Calculated properties

We ran SevenNet-0+D3(BJ) (machine-learned potential) on monoclinic sodium hydrogen selenate [P2_1/c] and found that its cell volume per atom is 13.0 Å³ per atom. Measurements on it find a volume of 13.01 Å³/atom (diffraction).